With LDA, we obtain for InGaSb2 (P3m1, No. 156) a mean atomic volume of 30.7 Å^3/atom. With PBEsol, we obtain for PbSn (R-3m, No. 166) a mean atomic volume of 28.3 Å^3/atom. With optB88-vdW, we obtain for W4Se3Te5 (Pm) a mean atomic volume of 25.4 Å^3/atom. With SevenNet-0+D3(BJ) (machine-learned potential), we obtain for LaYO3 (P3m1) a mean atomic volume of 15.0 Å^3/atom. Calculations on Sr2TiNbO6 (I4/m, No. 87) with PBEsol yield a mean atomic volume of 12.4 Å^3/atom. With PET-OMat-S+D3(BJ) (machine-learned potential), we obtain for BST50 (Amm2, No. 38) a mean atomic volume of 12.5 Å^3/atom. With PBE+D3(BJ), we obtain for In2SeS (P-6m2, No. 187) (ordered P-6m2 structure with 0% unlike-atom pairs) a mean atomic volume of 27.9 Å^3/atom. With PET-MAD-S 1.6 (machine-learned potential), we obtain for PbSi4C5 (I-4) a mean atomic volume of 11.7 Å^3/atom. With PBE, we obtain for KSrCO3F (P-6m2, No. 187) a mean atomic volume of 16.6 Å^3/atom. When KSrCO3F (P-6m2) is measured, the volume is 16.07 Å³/atom (293 K, diffraction). With PET-MAD-S 1.6 (machine-learned potential), we obtain for InSi2NbO8 (I-4m2, No. 119) a mean atomic volume of 10.6 Å^3/atom. With PBE+D3(BJ), we obtain for Cd2SSe (R3m, No. 160) a mean atomic volume of 27.1 Å^3/atom. With AM05, we obtain for Lu2CoRu5B4 (Cmmm, No. 65) (+2% (010) biaxial strain) a mean atomic volume of 12.6 Å^3/atom. Calculations on Sr3Zr2NbO9 (P-3m1, No. 164) with PBE yield a mean atomic volume of 14.1 Å^3/atom. With LDA, we obtain for W3C (Pnma) (-1.6% biaxial strain in the (010) plane) a mean atomic volume of 12.5 Å^3/atom. With PBE, we obtain for KBiTi2O6 (Fm-3m, No. 225) (pressure: 4 GPa) a mean atomic volume of 11.8 Å^3/atom. With PBE, we obtain for W2IrPt (Pmm2, No. 25) a mean atomic volume of 15.3 Å^3/atom. Calculations on Zn3GeO4 (Cm, No. 8) (pressure: 6 GPa) with PBEsol yield a mean atomic volume of 12.0 Å^3/atom. With PBEsol, we obtain for HgZnSeTe (R3m, No. 160) (-2% (10-10) biaxial strain) a mean atomic volume of 27.8 Å^3/atom. With SevenNet-l3i5+D3(BJ) (machine-learned potential), we obtain for In4Te2SeS (P3m1, No. 156) (-1.5% (0001) biaxial strain) a mean atomic volume of 31.5 Å^3/atom. Calculations on Au7Cu3 (C2) (-3% biaxial strain in the (100) plane) with PBE yield a mean atomic volume of 16.5 Å^3/atom. With PBE, we obtain for GeSb2S2Te2 (I-4m2, No. 119) a mean atomic volume of 27.2 Å^3/atom. With PBE, we obtain for Li2AlBZrO6 (R3m, No. 160) (remark: doubtful) a mean atomic volume of 12.9 Å^3/atom. With PBEsol, we obtain for Mo5Ag2 (Fmmm, No. 69) (-0.75% (001) biaxial strain) a mean atomic volume of 15.5 Å^3/atom. Calculations on Cd3ZnSe4 (Pm, No. 6) (under uniaxial strain of +1.6% in the [100] direction) with LDA yield a mean atomic volume of 26.2 Å^3/atom.